DFT results

GaAlB₂N₄ (space group Cm), (010) surface plane, film thickness 7.1 Å by SCAN -> ionization potential 5.49 eV
TiSnS4 (space group Imma), (110) surface, 10.2 Å film by PBEsol -> ionization potential 6.32 eV
Hf2ZrS6 (space group R-3), sheet, 1 layer by optB88-vdW -> ionization potential 6.81 eV
Bi₂Sb₂S₃Te₃, two-dimensional (2D) nanosheet by PBE -> ionization potential 5.43 eV
indium arsenide (space group Pa3̄), (001) surface plane, film thickness 11.3 Å by r2SCAN -> ionization potential 5.01 eV [expt.: InAs (F-43m): ionisation energy = 5.3 eV (photoemission threshold)]
Al2O3 (space group R3m), (11-20) surface, 10.6 Å film by HSE06@PBE -> ionization potential 8.05 eV
magnesium zinc oxide Mg₄ZnO₅ (space group C2/m), (100) surface plane, film thickness 4.3 Å by r2SCAN -> ionization potential 4.46 eV
Ge2N2O (space group Cmc21), (010) surface, 11.7 Å film by WC -> ionization potential 6.60 eV
InGa2Al3Te6, sheet by HSE06@PBE (remark: doubtful) -> ionization potential 5.53 eV
potassium hexafluorobromate (space group R3̄), (112̄0) surface plane, film thickness 7.6 Å by LDA -> ionization potential 9.10 eV
AgSbBr₄ (space group P2/m), two-dimensional (2D) nanosheet, 3-layer by PBE+D3(BJ) -> ionization potential 6.03 eV
3R-MoS2 (space group R3m), sheet, 3 layers by PBE (remark: doubtful) -> ionization potential 5.10 eV [expt.: MoS2 (2H monolayer, P63/mmc): ionisation energy = 6.02 eV (monolayer, UPS)]